DFT results

formula	symmetry	system	experimental value	theory	remark	atomic volume [Å³/atom]
triclinic C₁₆H₁₁N₃	P1̄	at a pressure of 1 GPa	C16H11N3 (P-1) at ambient pressure: volume = 9.89 Å³/atom (293 K, diffraction)	HSE06+D3	-	9.1
monoclinic ordered NbSe₀.₅S₀.₅	Cm	under biaxial strain of +2% in the (001) plane	-	DFT-PBEsol	-	16.7
trigonal Mn₂Rh₃Bi	P3̄m1	-	-	TM	-	15.4
orthorhombic MnAu₂In	Pmmm	-	-	DFT-r2SCAN	-	18.2
PtTi2Se2Te4	P-6m2	-	-	rev-vdW-DF2	-	26.0
trigonal ordered In₀.₅Ga₀.₂₅Al₀.₂₅Sb	P3m1	-	-	PET-OMAD-S (machine-learned potential)	-	31.7
trigonal BaFeRhO₆	P312	at a pressure of 3 GPa	-	r²SCAN-L	doubtful	13.7
rhombohedral ordered HgGaS₁.₅Se₀.₅	R3m	-	-	r²SCAN+D3(BJ)	-	25.7
hexagonal Sr₂NiCuAs₂	P6̄m2	-	-	DFT-HSE06	-	22.0
cubic TiS2	Fd-3m	-	TiS2 (C2/m): volume = 39.12 Å³/atom (diffraction)	MACE-MPA-0 (machine-learned potential)	-	20.1
rhombohedral Li₂InAsI₆	R3̄	-	-	PBE0	-	37.2
tetragonal ordered Sn₀.₂Si₀.₈	I4̄m2	-	-	PET-MAD-S 1.6 (machine-learned potential)	-	22.8
tetragonal LuScH₄F₂	I4/mmm	-	-	DFT-HSE06	-	16.7
tetragonal ScRu₂Sb₂	I4/mmm	-	-	DFT-PBEsol	-	20.0
LaVO3	Imma	-	LaVO3 (Pnma): volume = 12.11 Å³/atom (diffraction)	DFT-PBEsol	-	11.5
tetragonal LaCoGa₆	P4/mmm	-	-	BEEF-vdW	-	18.7